Tl<sub>2</sub>Ga<sub>2</sub>S<sub>3</sub>Te (P3m1), P = 1 GPa
functional: HSE06+D3(BJ)
calculated band-gap energy: 0.7 eV

AuNO<sub>2</sub>F<sub>6</sub> (P2/m), P = 1.5 GPa
functional: HSE06+D3(BJ)
calculated minimum direct band gap: 4.355 eV

BaCdOS (P6<sub>3</sub>mc)
functional: PET-OMAD-S+D3(BJ) (machine-learned potential)
bulk modulus B: 59 GPa

KAgMgS2 (P2/c)
functional: DFT-r2SCAN
static ε<sub>r</sub>: 11

Be<sub>2</sub>CdZn<sub>2</sub>Te<sub>5</sub> (I-4m2)
functional: HSEsol
elastic constant C<sub>13</sub>: 42.27 GPa
elastic constant C<sub>33</sub>: 84.22 GPa
elastic constant C<sub>44</sub>: 33.20 GPa
VRH Poisson's ratio: 0.286
v<sub>L</sub> (polycrystal): 4.019 km/s
polycrystalline transverse sound velocity: 2.199 km/s

Y<sub>3</sub>Ru<sub>2</sub>Ni (P4/mmm)
functional: DFT-PBEsol
lowest zone-centre optic mode frequency (negative when imaginary): 66.26 cm-1
e-ph resistivity at 300 K (I ∥ ab): 8.822 μΩ·cm
phonon-limited resistivity along the c axis at 300 K: 5.198 μΩ·cm
electron-phonon coupling parameter: 0.127
electron mean free path λ (300 K): 23.71 nm

Zr2CuSn (P4/mmm), on the lattice of Ti2CuSn
functional: optPBE-vdW
remark: doubtful
mean Fermi velocity ⟨v<sub>F</sub>⟩: 3.377 10⁵ m/s

Sc<sub>3</sub>RuAg<sub>2</sub> (P4/mmm)
functional: vdW-DF3-opt2
electronic density of states near the Fermi level (within about 0.2 eV): 0.693 states/eV per atom

Al<sub>3</sub>ScO<sub>6</sub> (R-3)
functional: DFT-PBEsol
heat of formation: -3.0 eV atom⁻¹

chalcopyrite CuGaS<sub>2</sub>, under uniaxial strain of -3% in the [110] direction
functional: HISS+SOC
remark: without LO-TO splitting
highest optical phonon frequency at Γ: 388 cm-1
measured: unstrained CuGaS2 (chalcopyrite, I-42d): highest zone-centre phonon = 372 cm⁻¹ (Raman spectroscopy)

Mg<sub>3</sub>HgS<sub>2</sub>Se<sub>2</sub> (R3m)
functional: DFT-r2SCAN
heat of formation: -1.2 eV atom⁻¹

LuScIn<sub>2</sub> (P4/mmm)
functional: DFT-PBEsol
volume per atom: 23 Å3/atom